DFT results

At the PBEsol level, AsB$_{4}$PSb$_{2}$ (space group R3m) (+1% uniaxial strain along [11-20]) (remark: without LO-TO splitting) shows a maximum zone-center phonon frequency (no LO-TO splitting) of 757 cm^-1.
According to r2SCAN, omega-phase columbium has a calculated density of 8.393 g cm⁻³, a mean distance to the closest neighbouring atom of 2.661 angstrom, a unit cell dimension a of 4.892 angstrom, a unit-cell edge length c of 2.661 angstrom and a mean first-shell distance ⟨R⟩ for the Nb site of 2.995 angstrom. In the lab, Nb (cubic, Im-3m) shows a density of 8.57 g/cm³ (298 K).
According to MACE-MPA-0 (machine-learned potential), AgGaHfPd (space group F$\bar{4}$3m) (remark: without LO-TO splitting) has a maximum zone-center phonon frequency (no LO-TO splitting) of 150 cm^-1.
According to HSE06, YLi5F8 (space group I-4m2) (on the lattice of LaLi5F8) (remark: doubtful: two programs disagree under PBEsol) has a theoretical E$_{g}$^dir of 9.489 eV.
According to r2SCAN, Ba$_{4}$Hf$_{3}$O$_{10}$ (space group I4/mmm) (+2.25% shear strain between [100] and [001]) (remark: without LO-TO splitting) has a maximum zone-center phonon frequency (no LO-TO splitting) of 709 cm^-1.
According to PBEsol, Au$_{3}$In (space group Pmmn) (at 6 GPa) has an average volume per atom of 17.2 A^3/atom. In the lab, Au3In (Pmmn) at ambient pressure shows a volume of 17.98 Å³/atom (diffraction).
According to PBEsol, Br$_{4}$CaCl$_{2}$Li$_{2}$Mg (space group P1) has an incompressibility of 28 GPa.
According to HSE03, Ag$_{2}$GaLa$_{2}$Si (space group P3m1) has a theoretical band gap of 0.00 eV.